Within PET-MAD-S 1.6 (machine-learned potential), Li2AgSn (space group F-43m) is found to have a V/N of 17.5 Å^3/atom. Experimentally, Li2AgSn (F-43m) has a volume of 17.58 Å³/atom (diffraction).
Within hybrid DFT (HSE06), an isolated sheet of Sb2STe2 (under an in-plane biaxial strain of +1.5%) (remark: doubtful) is found to have an E_vac − E_VBM of 5.18 eV.
VSi (space group Amm2) (uniaxial strain ε = +0.5% along [001]) was studied in MACE-MPA-0 (machine-learned potential) (remark: doubtful: it relaxed to a cell whose proportions differ from the given one's by over 8%), where its V/N equals 13.0 Å^3/atom.
Ag2CO3 (space group P21/m) (uniaxial strain ε = -0.8% along [010]) was studied in DFT (PBEsol), where its V/N equals 12.3 Å^3/atom. In the lab, unstrained Ag2CO3 (P21/m) shows a volume of 12.57 Å³/atom (diffraction).
Within PET-OMat-S (machine-learned potential), HfTi2Si3 (space group Cmmm) (at 4 GPa) is found to have a V/N of 15.3 Å^3/atom.
CsBiF4 (space group R-3m) was studied in DFT-LDA (remark: doubtful), where its average electron effective mass equals 1.23 mₑ.
Hf3ZrMo8 (space group R3m) ((0001)-plane biaxial strain: -1.6%) was studied in PET-OMAD-S (machine-learned potential), where its V/N equals 17.4 Å^3/atom.
Within DFT (PBEsol), AlSb (space group Cmcm) is found to have a near-Fermi-level density of states (DOS, window half-width ≈ 0.2 eV) of 0.327 states/eV per atom and an energy difference ΔE with respect to the zincblende phase of 128.2 meV per atom.